{"compound": "Cl4H2Si2", "space_group": "No. 14", "system": "under 4 GPa pressure", "method": "HSE", "computed smallest direct gap [eV]": 5.616}
{"compound": "GeIr3PdSi3", "space_group": "No. 146", "method": "GGA-PBEsol", "computed band gap [eV]": 0.00}
{"compound": "SnHg2STe2", "space_group": "C2/m", "method": "MS0", "remark": "doubtful: it includes the strain energy of another functional's geometry", "energy of formation [eV per atom]": -0.16}
{"compound": "Br6FeNaRb2", "space_group": "No. 225", "method": "PET-OMat-S (machine-learned potential)", "remark": "not the ground state", "longitudinal speed of sound in a polycrystal [km/s]": 2.722, "transverse speed of sound in a polycrystal [km/s]": 1.449, "elastic Debye temperature [K]": 150.1}
{"compound": "Ir2U", "space_group": "No. 227", "method": "PBEsol+D3(BJ)", "net moment [μB per atom]": 0.31}
{"compound": "Mg2AgGaTe3Se", "space_group": "Cc", "method": "PET-OMat-S (machine-learned potential)", "shear modulus (Hill average) [GPa]": 14.26, "Young's modulus (Hill average) [GPa]": 38.05, "highest zone-centre vibration of the computed cell [cm⁻¹]": 267.4, "energy relative to the Cm order with 67% unlike pairs [meV/atom]": 15.17, "Poisson's ratio (Hill average)": 0.334, "longitudinal speed of sound in a polycrystal [km/s]": 3.547}
{"compound": "Ca3Ta2O3S4", "space_group": "P63", "method": "HSE", "volume [Å³ per atom]": 18.7}
{"compound": "Pb6S2SeTe3", "space_group": "C2/m", "system": "+0.75% biaxial strain in the (001) plane", "method": "r²SCAN", "median energy of the optical transitions [eV]": 2.607, "energy relative to the unstrained cell [meV/atom]": 0.741, "mean in-plane stress, positive in tension [GPa]": 0.516}
{"compound": "Ir2Si2U", "space_group": "No. 129", "method": "PET-OMat-S (machine-learned potential)", "remark": "not the ground state", "energy of formation [eV per atom]": -0.81}
{"compound": "InSeO3F", "space_group": "P-1", "method": "SevenNet-l3i5+D3(BJ) (machine-learned potential)", "shear modulus (Hill average) [GPa]": 25.04, "Young's modulus (Hill average) [GPa]": 61.05, "Poisson's ratio (Hill average)": 0.219, "longitudinal speed of sound in a polycrystal [km/s]": 3.746, "transverse speed of sound in a polycrystal [km/s]": 2.246, "elastic Debye temperature [K]": 303.1}
{"compound": "Cs3KRb2Se6", "space_group": "No. 44", "method": "SevenNet-l3i5 (machine-learned potential)", "energy of formation [eV per atom]": -0.94}
{"compound": "VNi3", "space_group": "P63/mmc", "measured": "VNi3 (I4/mmm): volume 11.14 Å³/atom (diffraction)", "method": "r²SCAN", "volume [Å³ per atom]": 10.9}
{"compound": "Ca4LiNb2O12Ta", "space_group": "No. 139", "method": "HSE", "computed band gap [eV]": 4.01}
{"compound": "Ca2N2Ni", "space_group": "No. 12", "system": "-0.5% strain applied along the [010] axis", "method": "GGA-PBEsol", "computed band gap [eV]": 0.00}
{"compound": "Sc6SnTe10", "space_group": "No. 166", "system": "biaxially strained by +1.5% in the (0001) plane", "method": "HSE06+D3", "lattice constant a [Å]": 4.225, "lattice constant c [Å]": 102.7, "density [g/cm³]": 5.222, "mean distance to the nearest neighbour [Å]": 2.915, "shortest distance from Sn to its first shell of neighbours [Å]": 3.121, "longest distance from Sn to its first shell of neighbours [Å]": 3.121}
{"compound": "LiNi4Sc", "space_group": "No. 216", "method": "GGA-PBEsol", "volume [Å³ per atom]": 12.4}
{"compound": "BiP3Sc4", "space_group": "No. 221", "method": "GGA-PBEsol", "longitudinal speed of sound in a polycrystal [km/s]": 5.791, "transverse speed of sound in a polycrystal [km/s]": 3.365, "elastic Debye temperature [K]": 408.2}
{"compound": "IrMn", "space_group": "P4/mmm", "system": "+0.5% biaxial strain in the (001) plane", "measured": "unstrained IrMn (P4/mmm): volume 13.53 Å³/atom (diffraction)", "method": "DFT-LDA", "volume [Å³ per atom]": 12.3}
{"compound": "Pt5Si2", "space_group": "No. 15", "method": "GGA-PBEsol", "volume [Å³ per atom]": 14.9}
{"compound": "NbS5Se3Sn3", "space_group": "No. 8", "method": "r²SCAN", "density of states within about 0.4 eV of the Fermi level [states/eV per atom]": 0.305}
{"compound": "carbon", "space_group": "No. 12", "measured": "C (phase not stated): band gap 5.5 eV (indirect)", "method": "HSE", "computed band gap [eV]": 4.81}
{"compound": "Ag2HgSnSTe3", "space_group": "Cm", "system": "-0.8% biaxial strain in the (010) plane", "method": "OFR2", "energy relative to the unstrained cell [meV/atom]": 0.878, "mean in-plane stress, positive in tension [GPa]": -0.502}
{"compound": "Mg2OSc6", "space_group": "No. 225", "system": "(110) in-plane biaxial strain of -4.5%, no out-of-plane cell relaxation", "method": "revTPSS", "density of states within about 0.2 eV of the Fermi level [states/eV per atom]": 1.007}
{"compound": "AuBi4Pd5", "space_group": "No. 71", "system": "under 2 GPa pressure", "method": "r²SCAN", "density of states within about 0.2 eV of the Fermi level [states/eV per atom]": 0.432}